Simulation summary

HSE06@PBE predicts that a (100) slab of HInO₂ (space group Pmn2₁) (9.9 Å thick film) has an E_vac − E_CBM of 4.54 eV.
GGA-PBEsol gives an I-on-Br substitution (I_Br) in Na₆O₂BrCl (space group Fm3̄m) (1 out of 4) a substitutional energy of 0.58 eV.
HSEsol predicts that neutral H in an interstitial position (Hᵢ) in B₂PAs (space group P4̄m2) (supercell of 32 atoms) (remark: doubtful: the moment doesn't fit the electron count, so bands are partly filled on this k-mesh) has a theoretical maximum bandgap in the neighbourhood of the Fermi energy of 0.482 eV, a theoretical gap between the highest occupied and lowest unoccupied levels of 0.000 eV, a total magnetization of the cell of 0.500 μ_B and a maximum site-projected spin moment of 0.141 μ_B.
As measured, BN (R3m) has an optical gap of 6.15 eV (film, 1 layer, 4 K, deep-UV reflectance contrast). HSE06@PBE predicts that a sheet of rhombohedral BN (thickness of 3 layers) has a theoretical band gap Eg of 5.54 eV.
GGA-PBE predicts that Ni₃Fe₄Pd₂Co₃ (space group P321) has an atomic volume of 12.1 Å³/atom.
HSEsol gives Ba₂TiSnO₆ (space group Fm3̄m) a theoretical band gap Eg of 4.52 eV.
MACE-MPA-0 (machine-learned potential) gives D03 FeCo₃ a ΔE_mix vs. Im3̄m Fe and Im3̄m Co of -37.08 meV atom⁻¹.
rev-vdW-DF2 gives a sheet of InGaSSe (space group R3m) (1-layer-thick film) (remark: doubtful) an IP of 6.09 eV.
As measured, Ti2O3 (R-3c) has a volume of 10.53 Å³/atom (diffraction). SevenNet-l3i5 (machine-learned potential) predicts that Th2S3-type Ti2O3 (space group Pnma) has an atomic volume of 9.2 Å³/atom.
PBE+D3(BJ) predicts that MgZnBr3Cl (space group P-1) has an atomic volume of 24.9 Å³/atom.
vdW-DF-cx predicts that the (100) surface of TaPO5 (space group P4/nmm) (16.2 Å film) has an IP of 7.57 eV.
Experimentally, AgGaS2 (I-42d) has a band gap of 2.73 eV (chalcopyrite, 300 K). LDA predicts that chalcopyrite AgGaS2 (space group I-42d) has a theoretical band gap Eg of 0.83 eV.
PET-OMAD-S (machine-learned potential) gives a Mg-on-In substitution (Mg_In) in Ag₆InSn (space group Pmm2) (1 out of 4) a substitutional energy of -0.77 eV.
LDA gives a (100) slab of In₂AlAs₂Sb (space group Imm2) (6.5 Å thick film) (remark: doubtful: it includes the strain energy of another functional's geometry) a surface energy of 0.69 J m⁻².
rev-vdW-DF2 gives a sheet of Mg3ICl5 (space group P31m) (1 layer) an enthalpy of formation of -1.89 eV atom⁻¹.
r²SCAN gives an In-on-Co substitution (In_Co) in CoCr₂O₄ (space group I4₁/amd) (1 out of 4) a total magnetization of the cell of 15.96 μ_B and a maximum site-projected spin moment of 2.942 μ_B.